Computed values

Oxygen-site sulfur (S_O) (4-fold site) in CaIrO3-type magnesium metagermanate (1 in 18) was studied in DFT-r2SCAN, where its computed largest energy gap near the Fermi level equals 1.903 eV and its computed HOMO-LUMO energy gap ΔEHL equals 1.903 eV. Experimentally, undoped MgGeO3 (Pbca) has an optical gap of 5.68 eV (polycrystal, 295 K, diffuse reflectance).